Bi2S2ICl (P3m1), on the lattice of Bi2Se2ICl by PBEsol+D3 => computed smallest direct gap 1.109 eV
CdO$_3$Si (P2$_1$/c) by HSE06 => computed smallest direct gap 4.464 eV; vs observed: band gap = 5.1 eV (powder, 10 K, synchrotron UV-VUV luminescence excitation edge)
C$_8$H$_{12}$O$_4$ (P-1), at 8 GPa by HSE06+D3(BJ) => computed smallest direct gap 4.859 eV, hole mass (harmonic mean over directions) 1.780 m_e
CuS$_2$Y (C2/m) by mBJ => computed smallest direct gap 1.878 eV
C$_4$H$_{16}$Cl$_6$N$_2$Pt (Immm), at 4 GPa by HSE06+D3 => computed smallest direct gap 3.506 eV
Hf$_2$S$_8$SnZr (P1), at 1 GPa by GW (G₀W₀@r2SCAN) => computed smallest direct gap 1.682 eV
C$_{22}$H$_{14}$ (P-1), at 1 GPa by HISS => computed smallest direct gap 1.171 eV; vs observed: C22H14 (P-1) at ambient pressure: optical gap = 1.78 eV (10 K, reflectance and transmission)
MgO$_4$Sr$_3$ (Pm-3m) by r2SCAN => computed smallest direct gap 2.700 eV
HfO$_4$Si (Cmmm), at the lattice parameters of TiSiO$_4$ by WC => computed smallest direct gap 1.617 eV
In2ZrSe3 (P21/m), +2.4% biaxial strain in the (010) plane by r2SCAN+rVV10 => computed smallest direct gap 0.278 eV
PSeYZn (R-3m), at the lattice parameters of YZnPS by HSE06+D3 => computed smallest direct gap 1.495 eV
Au$_3$La$_2$O$_6$Y (C2/m) by LDA+U => computed smallest direct gap 2.580 eV
wurtzite InP (P6$_3$mc), shear strain of +0.75% between the [0001] and [1-100] directions by OFR2 => computed smallest direct gap 0.813 eV; vs observed: InP (P63mc): band gap = 1.42 eV (nanostructure, 300 K, photoluminescence)
Ca$_2$F$_2$Se (P-3m1) by LDA => computed smallest direct gap 2.588 eV
scheelite-type MoO$_4$Sr by vdW-DF3-opt2 => computed smallest direct gap 3.739 eV
cubic LaAlO3 (Pm-3m), -2% biaxial strain in the (001) plane by PBEsol => computed smallest direct gap 3.288 eV; vs observed: unstrained LaAlO3 (perovskite, R-3c): band gap = 5.6 eV